{"compound": "monoclinic Ga2O3", "system": "structure relaxed at the r²SCAN level", "observed": "smallest direct gap = 4.9 eV (β, ARPES)", "method": "PBE0", "calculated least direct gap [eV]": 4.90}
{"compound": "Pb3(B3O7)(NO3)", "space_group": "Pnma", "method": "vdW-DF3-opt2", "calculated least direct gap [eV]": 3.00}
{"compound": "RbPb2Cl5", "space_group": "P21/c", "system": "r2SCAN+rVV10 optimized structure", "observed": "band gap = 4.83 eV (monoclinic)", "method": "TASK", "calculated least direct gap [eV]": 5.28}
{"compound": "α-MoO3", "space_group": "Pnma", "system": "on the r2SCAN+rVV10 structure", "observed": "MoO3 (orthorhombic alpha-MoO3, Pnma): smallest direct gap = 3.2 eV (nanostructure, diffuse reflectance spectroscopy)", "method": "mTASK", "calculated least direct gap [eV]": 3.66}
{"compound": "magnetoplumbite-type BaFe12O19", "method": "HSEsol", "calculated least direct gap [eV]": 3.00}
{"compound": "SrAl2O4", "space_group": "P21", "system": "structure relaxed at the r²SCAN level", "observed": "band gap = 6.5 eV", "method": "QSGW with the vertex", "calculated least direct gap [eV]": 8.74}
{"compound": "tetragonal γ-LiAlO2", "method": "DFT-PBEsol", "calculated least direct gap [eV]": 4.63}
{"compound": "Pb3BiV3O12", "space_group": "Cc", "method": "MS2", "calculated least direct gap [eV]": 2.83}
{"compound": "Ba2InSbSe5", "space_group": "Cmc21", "system": "r2SCAN+rVV10 optimized structure", "method": "G₀W₀@r2SCAN", "calculated least direct gap [eV]": 2.28}
{"compound": "K2ReH9", "space_group": "P-62m", "method": "DFT-r2SCAN", "calculated least direct gap [eV]": 5.75}
{"compound": "Cu2CoSnS4", "space_group": "I-42m", "system": "on the r2SCAN structure", "method": "DFT-HSE06", "calculated least direct gap [eV]": 1.57}
{"compound": "paraelectric SbSI", "space_group": "Pnma", "observed": "smallest direct gap = 1.88 eV (paraelectric, along c, 298 K, E parallel to c, absorption edge)", "method": "DFT (LDA)", "calculated least direct gap [eV]": 1.50}
{"compound": "EuMg2Sb2", "space_group": "P-3m1", "system": "r2SCAN+rVV10 optimized structure", "method": "CAM-B3LYP", "calculated least direct gap [eV]": 4.41}
{"compound": "CsPbI2Br", "space_group": "Pnma", "system": "r2SCAN+rVV10 optimized structure", "method": "DD-r2SCANH with spin-orbit coupling", "calculated least direct gap [eV]": 1.94}
{"compound": "Bi6Cu3S10I", "space_group": "Pnma", "system": "structure relaxed at the r²SCAN level", "method": "HISS", "calculated least direct gap [eV]": 1.68}
{"compound": "zinc blende InP", "space_group": "F-43m", "system": "r2SCAN+rVV10 optimized structure", "observed": "band gap = 1.35 eV (300 K)", "method": "G₀W₀@r2SCAN", "calculated least direct gap [eV]": 1.50}
{"compound": "Cr2(SO4)3", "space_group": "R-3", "method": "PBE+U", "calculated least direct gap [eV]": 2.69}
{"compound": "pyrochlore Sn2Ta2O7", "method": "r2SCAN0", "calculated least direct gap [eV]": 3.33}
{"compound": "BiSeI", "space_group": "Pnma", "observed": "BiSeI (Pnma): smallest direct gap = 1.39 eV (film, room-temperature photoluminescence peak)", "method": "r2SCAN+D3", "calculated least direct gap [eV]": 1.87}
{"compound": "PbVO2(SeO3)F", "space_group": "Pbca", "method": "B3LYP", "calculated least direct gap [eV]": 4.61}
{"compound": "K3SmGa3B12S12I", "space_group": "P6322", "observed": "optical gap = 2.35 eV (diffuse reflectance)", "method": "HSE06+D3", "remark": "4f levels left out", "calculated least direct gap [eV]": 3.45}
{"compound": "LiGaS2", "space_group": "Pna21", "system": "on the r2SCAN structure", "observed": "band gap = 3.93 eV (300 K, optical absorption)", "method": "QSGW with the vertex", "calculated least direct gap [eV]": 5.07}
{"compound": "KIn(TeO3)2", "space_group": "Pnma", "system": "structure relaxed at the r²SCAN level", "method": "r2SCANh", "calculated least direct gap [eV]": 4.02}
{"compound": "Mn3O4", "space_group": "I41/amd", "method": "PBE0", "calculated least direct gap [eV]": 3.72}
{"compound": "chalcostibite CuSbS2", "space_group": "Pnma", "observed": "smallest direct gap = 1.6 eV (300 K, optical absorption)", "method": "HSEsol", "calculated least direct gap [eV]": 1.70}
{"compound": "NaSmP2S6", "space_group": "P21/c", "system": "on the r2SCAN structure", "method": "PBE0", "remark": "4f levels left out", "calculated least direct gap [eV]": 4.60}
{"compound": "Rb2ZrF6", "space_group": "P-3m1", "method": "DFT-HSE06", "calculated least direct gap [eV]": 9.21}
{"compound": "Ba6Al4(B6O13)(B6O14)(BO3)2", "space_group": "P-1", "system": "structure relaxed at the r²SCAN level", "method": "TASK", "calculated least direct gap [eV]": 7.27}
{"compound": "Na2CdGe2S6", "space_group": "Cc", "system": "on the r2SCAN structure", "method": "G₀W₀@HSE06", "calculated least direct gap [eV]": 4.28}
{"compound": "hexagonal GaN", "observed": "band gap = 3.44 eV (hexagonal, 298 K)", "method": "LAK", "calculated least direct gap [eV]": 2.51}
{"compound": "NH4Cl", "space_group": "P-43m", "method": "vdW-DF2", "calculated least direct gap [eV]": 4.63}
{"compound": "NbS2Cl2", "space_group": "C2/m", "method": "HSE06+D3", "calculated least direct gap [eV]": 2.40}